According to the study of adsorption in the RPA (on RPBE's orbitals and structures), a (001)-oriented Pt₉WMg₂ surface [P4/mmm] has a ΔE_RPA (top − best non-top site) for H adsorption of -0.05 eV.
At the HSE06 hybrid DFT level, neutral Vac_Se in Be₂CdSe₃ [Fdd2] (Se-rich) shows a formation energy of 3.0 eV.
According to r2SCANh, CdAg₂SiS₄ [I4̄2m] has a calculated band gap of 2.1 eV. Experiment gives CdAg2SiS4 (Pmn21) a band gap of 2.56 eV (powder, diffuse reflectance).
According to r2SCAN meta-GGA, SnTi₃C₄ [Pm3̄m] has a net spin moment of 0.0 Bohr magnetons per atom.
According to r2SCANh, Sn₈Ti₁₆O₄₇Te [Cm] has a calculated band gap in the presence of spin-orbit coupling of 1.37 eV, a volumetric mass density of 5.42 g/cm³ and an energy above the convex hull of competing phases of 130 meV/atom.
At the r2SCAN meta-GGA level, a (101̄2)-oriented C14 Laves phase Re₂Y surface shows an E_surf of 2.4 J/m^2.
At the r2SCAN+rVV10 level, a (110)-oriented ordered Mg₀.₂₅Hg₀.₂₅Zn₀.₅Se surface [I4̄] shows an E_surf of 0.8 J/m^2.
According to r2SCAN+rVV10, Sn₂Sc₂O₇ [P2₁/m] has a volume of 13 A^3/atom.
According to r2SCAN+rVV10, ordered CdTe₀.₂S₀.₈ [I4̄m2] (remark: no self-trapped carrier was found) has a stabilisation energy of the self-trapped hole relative to the delocalised hole of 0.00 eV.
According to r2SCAN meta-GGA, a (101)-oriented HgAg₂SiSe₄ surface [I4̄2m] has an E_surf of 0.2 J/m^2.
At the r2SCAN meta-GGA level, Nb₂TiZnO₈ [Cm] shows a volumetric mass density of 5.26 g/cm³, an energy above the convex hull of competing phases of 37 meV/atom and a cohesive energy (E_coh) of 6.26 eV atom⁻¹.
According to r2SCANh, Al₈CuLi₇Rb₁₆H₄₈ [C2/m] has an E_form of -0.3 eV atom⁻¹.
At the r2SCAN meta-GGA level, Zn₉Pd₂Sr [I4₁/amd] shows a volumetric mass density of 7.58 g/cm³, an energy above the convex hull of competing phases of 6 meV/atom, a cohesive energy (E_coh) of 2.30 eV atom⁻¹ and a total DOS at the Fermi energy of 0.49 per eV per atom.
At the r2SCAN meta-GGA level, a (001)-oriented Ti₇S₁₂ surface [P1̄] shows an energy of hydrogen adsorption with the regularized-restored SCAN (r²SCAN) functional of -0.51 eV.
At the r2SCAN meta-GGA level, Y₂Ba₃O₆ [I4/mmm] shows a self-trapped hole level depth of 1.39 eV and a stabilisation energy of the self-trapped hole relative to the delocalised hole of 0.45 eV.
According to HSE06 hybrid DFT, Ga₇FeCu₈O₁₆ [P1] has a calculated band gap of 1.2 eV.
According to r2SCAN+U+rVV10, orthorhombic perovskite yttrium scandate has a net spin moment of 0.0 Bohr magnetons per atom.
At the r2SCAN+rVV10 level, Sn₂Ag₆Ba [R3̄m] shows a net spin moment of 0.0 Bohr magnetons per atom.
According to the study of adsorption in HSE06+D4 (starting from r2SCAN's structures), a (001)-oriented åkermanite-type MnBa₂Ge₂O₇ surface has a CO adsorption energy (HSE06+D4) of -0.36 eV, a H₂O adsorption energy (HSE06+D4) of -1.10 eV and an adsorption energy of CO relative to that of H₂O at the HSE06-D4 level of 0.74 eV.
According to optB86b-vdW, Bi₃Te₄ [R3̄m] has a net spin moment of 0.0 Bohr magnetons per atom.
At the r2SCAN meta-GGA level, TiHf₅N₆ [C2/m] shows a modulus of rigidity of 169 GPa and a modulus of elasticity in tension of 421 GPa.
At the r2SCAN meta-GGA level, normal spinel Mg2TiO4 [Fd-3m] (no spin) shows a B_0 of 167 GPa. Experiment gives Mg2TiO4 (cubic inverse spinel, Fd-3m) a bulk modulus of 152 GPa (ultrasonic measurements).
According to r2SCAN+rVV10, a (001)-oriented AuBi₂PrO₄ surface [P4/mmm] (remark: 4f levels left out) has a χ (semilocal DFT) of 4.04 eV and a VBM depth below vacuum (semi-local functional) of 5.34 eV.
At the r2SCAN meta-GGA level, Rh₇Nb₃ [C2/m] shows a B_0 of 261 GPa.
According to r2SCAN meta-GGA, HgF2 [Fm-3m] has a modulus of rigidity of 19 GPa and a modulus of elasticity in tension of 53 GPa.
At the r2SCAN, against HSE06's band edges level, Bi_Ti in geikielite (magnesium metatitanate) shows a donor level below the CBM of 2.34 eV, an acceptor transition level relative to the valence band maximum of 2.97 eV and a min(E_T − E_V, E_C − E_T) for the deepest defect level of 2.34 eV.
According to r2SCAN meta-GGA, TiNbTc2 [Fm-3m] has a volumetric mass density of 9.08 g/cm³, an energy above the convex hull of competing phases of -9 meV/atom, a cohesive energy (E_coh) of 6.43 eV atom⁻¹ and a total DOS at the Fermi energy of 0.77 per eV per atom.
According to r2SCAN meta-GGA, calcium metagermanate perovskite [Pnma] has a modulus of rigidity of 116 GPa and a modulus of elasticity in tension of 292 GPa. Experiment gives it a shear modulus of 109.5 GPa (ultrasonic interferometry with synchrotron X-rays).
According to r2SCAN meta-GGA, a (0001)-oriented Al₅Mn₂ surface [P6₃/mmc] has an E_surf of 1.6 J/m^2.
According to r2SCAN meta-GGA, Al₂Mo₃Nb₃ [Pmm2] (no spin) has a volume of 16 A^3/atom.
According to r2SCAN+U, Lu16Cu15CrO48 [P1] has an E_form of -2.3 eV atom⁻¹.
According to r2SCAN+rVV10, a (201̄)-oriented CoZr₂Si₂ surface [C2/m] has an E_surf of 2.1 J/m^2.